Q: What does HSE06 give for RuAsTe (P2₁/c) ([100], [010] shear strain component = +5.4%)?
A: The computed Eg^dir is 1.751 eV, the strain energy is 19.56 meV per atom and the σ_shear is 5.933 GPa.

Q: What does SCAN+rVV10 give for TaIrGe (F-43m) (-2% biaxial strain in the (110) plane)?
A: The computed Eg^dir is 1.712 eV.

Task: estimate the TASK result for Mg₂CdN₂ (C2/m).
Answer: computed Eg^dir 1.385 eV

Q: What does AM05 give for YCd₂SbO₆ (R3)?
A: The computed Eg^dir is 1.893 eV.

Task: estimate the HSE06 result for Ca₄AsS₂Cl (I4/mmm).
Answer: computed Eg^dir 2.269 eV

Q: What does HSE12s give for HgZn₄SSe₄ (R3m)?
A: The computed Eg^dir is 1.302 eV.

Task: estimate the optB88-vdW result for InTaO₄ (Cmmm) ((001)-plane biaxial strain: +3%).
Answer: computed Eg^dir 2.236 eV

Q: What does PBEsol0+SOC give for CdB₂O₄ (Cccm) (under uniaxial strain of -0.8% in the [100] direction)?
A: The computed Eg^dir is 5.544 eV.

Q: What does v2-sregTM give for perovskite BiInO₃ (Pna2₁) ((010) plane strained biaxially by +1.5%, remaining dimensions unchanged)?
A: The computed Eg^dir is 3.329 eV.

Q: What does GW (G0W0 from PBEsol) give for MgCN₂ (R3̄m) ((0001)-plane biaxial strain: -1%)?
A: The computed Eg^dir is 6.659 eV.

Task: estimate the DD-RSH-CAM result for chalcopyrite AgAlSe₂ (I4̄2d) (under uniaxial strain of -2% in the [100] direction).
Answer: computed Eg^dir 2.831 eV
Measurements on unstrained AgAlSe2 (chalcopyrite, I-42d) find a band gap of 2.55 eV.

Q: What does optB88-vdW give for Cd₄Hg₂Se₂TeS₃ (C2) (under 4 GPa pressure)?
A: The computed Eg^dir is 0.267 eV.

Task: estimate the LDA (VWN) result for CuAlS2 (P63/mmc) (+2.4% uniaxial strain along [11-20], other dimensions held).
Answer: computed Eg^dir 1.494 eV
When unstrained CuAlS2 (I-42d) is measured, the band gap is 3.5 eV (optical absorption and thermoreflectance).

Task: estimate the HSE06 result for Ga₂BiPO₈ (Cmmm).
Answer: computed Eg^dir 1.277 eV

Task: estimate the HSE06 result for Mg₆ZnO₇ (I4/mmm) ((110) plane strained biaxially by +2.4%, remaining dimensions unchanged).
Answer: computed Eg^dir 5.080 eV

Q: What does HISS give for Ca₂Pb₃O₈ (C2/m) (under 10 GPa pressure)?
A: The computed Eg^dir is 3.637 eV.

Task: estimate the r²SCAN result for CsIF₆ (R3̄).
Answer: computed Eg^dir 4.415 eV

Task: estimate the r2SCAN+D3(BJ) result for Bi₂STeCl₂ (P3m1).
Answer: computed Eg^dir 1.353 eV

Task: estimate the DD-r2SCANH result for In2S3 (I41md).
Answer: computed Eg^dir 3.711 eV
Measurements on In2S3 (β, tetragonal, spinel type, I41/amd) find a smallest direct gap of 2.03 eV.

Q: What does LDA give for Hf2SnSSe5 (P3m1)?
A: The computed Eg^dir is 0.938 eV.

Task: estimate the M06-SX result for Be₂CuAlS₄ (I4̄2m).
Answer: computed Eg^dir 3.780 eV

Task: estimate the MGGAC result for Rb₃WO₃F₃ (R3) (constrained to the K₃WO₃F₃ lattice).
Answer: computed Eg^dir 5.392 eV

Q: What does HSE06 give for InGaAl₂N₄ (C2/m) (under 4 GPa pressure)?
A: The computed Eg^dir is 3.699 eV.

Task: estimate the HSE06 result for Ba₄SeTe₃ (Pmmm).
Answer: computed Eg^dir 2.372 eV

Task: estimate the vdW-DF-C09 result for MgZn₂O₃ (P3m1) (under 5 GPa pressure).
Answer: computed Eg^dir 1.444 eV
In experiments on MgZn2O3 (alloy, P63mc), the band gap is 3.99 eV (film, optical transmission).

Q: What does TASK give for Ag₂InGaSeTe₃ (P1) (under 6 GPa pressure)?
A: The computed Eg^dir is 1.688 eV.

Task: estimate the GW (G0W0 from PBEsol) result for K₃InBr₄ (I4/mmm) ((001)-plane biaxial strain: +1.2%).
Answer: computed Eg^dir 3.927 eV

Q: What does HSE06 give for NaAgF₂ (P6₃/mmc)?
A: The computed Eg^dir is 3.833 eV and the median optical transition energy E_med is 11.91 eV.

Q: What does MVS give for LiZnAs (F4̄3m) (constrained to the LiZnP lattice)?
A: The computed Eg^dir is 3.046 eV.
In experiments on unstrained LiZnAs (F-43m), the band gap is 1.51 eV.

Task: estimate the PBE0-1/3 result for AlBP₂ (P3m1) (under uniaxial strain of +1% in the [11̄00] direction).
Answer: computed Eg^dir 3.221 eV

Q: What does r²SCAN give for CdIn₄P₄Se (R3m) (constrained to the CdGa₄P₄Se lattice)?
A: The computed Eg^dir is 1.728 eV.

Task: estimate the HISS+SOC result for LaAuOS (Cmme).
Answer: computed Eg^dir 1.772 eV